DFT results

At the PET-MAD-S 1.6 (machine-learned potential) level, a sheet of Sn3PbO4 (-0.8% uniaxial strain in its plane, at right angles to a shortest lattice vector) shows a min. optical phonon freq. at Γ (imag. as negative) of 62.44 cm-1.

According to r²SCAN, an atomically thin sheet of BaSb2Te4 has a calculated minimum direct band gap of 1.418 eV.

In the lab, Mo0.5W0.5Se2 (monolayer, P63/mmc) shows an optical gap of 1.65 eV (monolayer, 12 K, photoluminescence). At the GW (G0W0 from PBE) level, WMoSe4 [P-6m2] (+1.5% biaxial strain in the (0001) plane) shows a calculated band gap of 1.16 eV.

According to PBEsol, CdHg2Te3 [#44] (-3% biaxial strain in the (010) plane, other dimensions held) has an energy relative to the unstrained structure of 20.18 meV per atom and a mean in-plane normal stress in the tension-positive convention of -3.264 GPa.

According to PBE+U, TmEuB12 [#123] has an atomic volume of 10.0 Å3/atom.

According to PBEsol, TiNbN2 [P4/mmm] has an atomic volume of 10.0 Å3/atom.

According to optB88-vdW, NbZrTi2O8 [#115] has a calculated band gap of 0.00 eV.

At the PBEsol level, gamma-TiAl [P4/mmm] (-1.2% biaxial strain in the (100) plane) (remark: without LO-TO splitting) shows a highest Γ-point phonon frequency of 321 cm-1.

At the PBE level, Pb2HfTiO6 [R3m] shows a m_h* (harmonic average over directions) of 0.570 m₀ and a ΔE relative to Pmm2 of 7.72 meV per atom.

According to PBE0@PBE, Li8PbO6 [#148] (+0.8% uniaxial strain along [0001]) has a calculated minimum direct band gap of 4.896 eV.

At the PET-OMat-S (machine-learned potential) level, Cd3Hg3Zn2Se8 [#35] shows an atomic volume of 28.5 Å3/atom.

At the r²SCAN level, ordered Mg0.5Cd0.5S [#156] (on the lattice of MgCdSe2) shows a calculated band gap of 2.06 eV.